[DFT-r2SCAN] Zr6C5O (131) surface (space group C2/m): workfunction = 3.12 eV
[DFT-r2SCAN] CuHfSiAs (112) surface (space group P4/nmm) (remark: on (112), with the saddle 0.16 eV below the gas): r²SCAN barrier height E_b for dissociative chemisorption of gaseous H2 = 0 eV
[HSEsol] Al8Cd7HgSb8Te8 (space group P1): cell volume per atom = 31.0 Å³ per atom
[r2SCAN+rVV10] MoSc2O6 (space group P42/mnm): magnetization M = 0.00 μB per atom
[DFT-r2SCAN] BeNb2Si (space group P21/m): cell volume per atom = 14.3 Å³ per atom
[HSEsol] SrY2O4 (space group Pnma): magnetization M = 0.00 μB per atom
[DFT-r2SCAN] Cu2HgIn2S5 (space group C2221): calculated energy gap = 0.17 eV
[BEEF-vdW, on RPBE's structures] GaV3O (130) surface (space group Cmcm): adsorption energy ΔE_H calculated with the BEEF-vdW functional = -0.65 eV
[vdW-DF-cx] Ta2CSe2 (space group P-3m1): cell volume per atom = 16.9 Å³ per atom
[HSE06 with spin-orbit coupling] Bi4SeS5 (space group R-3m): E_g,dir − E_g (HSE06+SOC) = 0.00 eV, decrease in the HSE06 bandgap on including SOC = 0.65 eV
[B3LYP] Ga32O47Se (space group C2): calculated energy gap = 3.36 eV
[r2SCAN+rVV10] gamma-GaSe: bulk elastic modulus = 32 GPa; vs observed: GaSe (P-6m2): bulk modulus 28.6 GPa (the Reuss average, which is a lower bound, from measured elastic constants)
[DFT-HSE06] GeAs (space group C2/m): calculated energy gap = 0.72 eV; vs observed: band gap 0.8 eV (monoclinic layered, single crystal, 77 K, scanning tunnelling spectroscopy)
[DFT-r2SCAN] Sr3Si2As4 (space group C2/c): ε_∞ (r2SCAN) = 8.35
[DFT-r2SCAN] Zr4N3 (space group C2/m): elongation of the equilibrium crystal shape = 1, ECS flatness = 1.03, proportion of the equilibrium particle surface occupied by the dominant facet type = 63.1 %, ⟨γ⟩_Wulff = 1.67 J m⁻², formation energy E_f of 5 nm NPs = -1.497 eV/atom, Wadell sphericity of the Wulff polyhedron = 0.83
[DFT-r2SCAN] ZrTi2C2 (space group R-3m), dilute Fe solute: enthalpy of solution of Fe = 0.87 eV, enthalpy of solution of Fe at saturation = 1.27 eV, misfit volume of Fe = 4.5 Å3
[DFT-HSE06] NaGdS2 (space group R-3m): calculated direct gap E_g^dir = 3.24 eV, calculated E_g (with SOC) = 3.20 eV; vs observed: NaGdS2 (R-3m): band gap 3.76 eV (doped, band edge in photoluminescence excitation), optical gap 3.76 eV (at room temperature, from photoluminescence excitation spectra, on an Eu-doped single crystal)
[DFT-r2SCAN] V2IrC (space group P63/mmc): surface energy of the easiest face's energetically favored termination at the upper limit of the C chemical potential = 2.23 J m⁻², C-rich-limit work function ϕ of the energetically favoured termination of the easiest-to-form face = 4.72 eV
[r2SCAN+U] Ta2MnZn2O8 (space group C2/c), neutral oxygen vacancy (V_O), O-rich growth conditions: formation energy E_f = 5.17 eV
[HSE06 with spin-orbit coupling where it matters, averaged at 300 K, over all directions] Ge3SiTe4 (space group Pmn21): avg. m_h* at the HSE06 level = 0.07 m_e
[DFT-r2SCAN] AgC2O2 (space group P21/c): ε_∞ (r2SCAN) = 4.25
[DFT-r2SCAN] Ga2Fe5Si (space group I4/mmm): formation energy of the most stable exchange antisite pair = 0.26 eV
[DFT-HSE06] Li2Tl2SnTe4 (space group P42/mcm): calculated direct gap E_g^dir = 1.06 eV, calculated E_g (with SOC) = 0.69 eV
[DFT-r2SCAN] La2O2Se (space group P-3m1), (01-11) surface: ionization potential = 4.67 eV